Computed values

Task: estimate the r2SCAN result for As3GeMg2PPb (space group P1, #1).
Answer: softest optical mode frequency at q = 0 (negative if unstable) 63.15 cm⁻¹

Task: estimate the LAK result for B2 CoGa (space group Pm-3m) (+1% uniaxial strain along [001]) (remark: doubtful: the average over energy may be far from the value at the Fermi level itself, and can even change the other way).
Answer: DOS within ~0.2 eV of EF 0.585 states/eV per atom and Fermi velocity averaged over the Fermi surface 2.438 10⁵ m/s

Q: What does PET-OMat-S (machine-learned potential) give for MgSnZr4 (space group I422, #97)?
A: The atomic volume is 22.7 Å3/atom.

Task: estimate the SCAN result for Au3Zn (space group Pm-3m, #221).
Answer: DOS within ~0.2 eV of EF 0.310 states/eV per atom

Task: estimate the PBEsol result for Mg3PtZn2 (space group P4/mmm, #123) (remark: without LO-TO splitting).
Answer: highest-frequency Γ mode without LO–TO splitting 320 cm⁻¹

Q: What does SevenNet-l3i5 (machine-learned potential) give for cubic antiperovskite NSbSr3 (biaxial ε∥ = -1%, (001) plane)?
A: The atomic volume is 28.1 Å3/atom.

Task: estimate the r2SCAN-L result for Hf2Se3Te (space group Cm, #8) (pressurized to 2 GPa) (remark: doubtful: the gap is so narrow that the bands may be crossed or inverted).
Answer: computed energy band gap 0.09 eV

Q: What does PET-OMat-S (machine-learned potential) give for Al2GaN2P (space group Cm, #8)?
A: The atomic volume is 13.7 Å3/atom.

Q: What does optB88-vdW give for Cs2ZnCl3F2 (space group Amm2)?
A: The atomic volume is 26.1 Å3/atom.

Task: estimate the HSE06 result for Cu3PSe4 (space group P-43m, #215) (+1% biaxial (001) strain at constant perpendicular cell length) (remark: doubtful).
Answer: computed energy band gap 0.32 eV
Experiment gives unstrained Cu3PSe4 (Pmn21) a band gap of 1.35 eV (optical band gap).

Task: estimate the r2SCAN result for CdMgSc2 (space group P4/mmm, #123).
Answer: formation energy per atom -0.20 eV atom⁻¹

Task: estimate the PBE0 result for stannite Cu2GeHgS4 (space group I-42m, #121) (-1.5% uniaxial deformation along [110]).
Answer: computed lowest direct band-gap energy E_dir 1.913 eV, elastic strain energy 1.286 meV/atom and uniaxial stress σ (positive in tension) -1.358 GPa
In experiments on unstrained Cu2GeHgS4 (high-temperature orthorhombic, Pmn21), the band gap is 1.6 eV.

Q: What does HSE06 give for Ag2ZnGeTe4 (space group I-4)?
A: The computed lowest direct band-gap energy E_dir is 0.872 eV and the reciprocal of the direction-averaged inverse hole effective mass is 0.179 m_0.

Task: estimate the r2SCAN result for TaNb3N4 (space group Cm).
Answer: average distance d_avg from N to the 6 nearest atoms 2.233 Å

Task: estimate the Hartree-Fock result for As4Li6LuY (space group C2/m, #12).
Answer: shear sound speed (polycrystalline) 3.218 km s⁻¹ and Debye temperature (elastic) 396.8 K

Q: What does r2SCAN give for TlAsF6 (space group R-3) (+3% biaxial strain in the (11-20) plane) (remark: without LO-TO splitting)?
A: The highest-frequency Γ mode without LO–TO splitting is 669 cm⁻¹.

Q: What does TM give for Co2FeGa (space group P4/mmm)?
A: The atomic volume is 11.3 Å3/atom.
In the lab, Co2FeGa (Fm-3m) shows a volume of 11.80 Å³/atom (diffraction).

Task: estimate the r2SCAN+rVV10 result for NiRh (space group P4/mmm, #123).
Answer: atomic volume 12.1 Å3/atom

Task: estimate the PET-MAD-S 1.6 (machine-learned potential) result for Ca2H4Pd (space group I4/mmm, #139).
Answer: stiffness matrix element C44 23.14 GPa, Poisson's ratio (Hill) 0.239, longitudinal sound velocity vl (polycrystalline) 4.853 km s⁻¹, shear sound speed (polycrystalline) 2.843 km s⁻¹ and Debye temperature (elastic) 405.7 K

Q: What does r2SCAN give for SbYZr (space group P4/nmm, #129)?
A: The theoretical density is 6.549 g/cm³, the average nearest-neighbor distance ⟨dNN⟩ is 3.080 Å, the lattice parameter a is 4.311 Å, the lattice parameter c is 8.237 Å and the mean bond length between the Zr site and its 8 nearest neighbours is 3.052 Å.

Q: What does MACE-MPA-0+D3(BJ) (machine-learned potential) give for BrIO2Y2 (space group P4mm, #99) (remark: doubtful: it relaxed to a cell whose proportions differ from the given one's by over 8%)?
A: The softest optical mode frequency at q = 0 (negative if unstable) is 71.76 cm⁻¹.

Task: estimate the SCAN0 result for delafossite LaCuO2 (space group R-3m) (+2% uniaxial strain along [11-20]).
Answer: atomic volume 18.0 Å3/atom
In experiments on unstrained LaCuO2 (R-3m), the volume is 18.10 Å³/atom (diffraction).

Q: What does LDA give for CoLa2Sn (space group R3m, #160)?
A: The atomic volume is 24.4 Å3/atom.

Q: What does optPBE-vdW give for C3Ge2 (space group R3m, #160)?
A: The formation energy per atom is 0.69 eV atom⁻¹.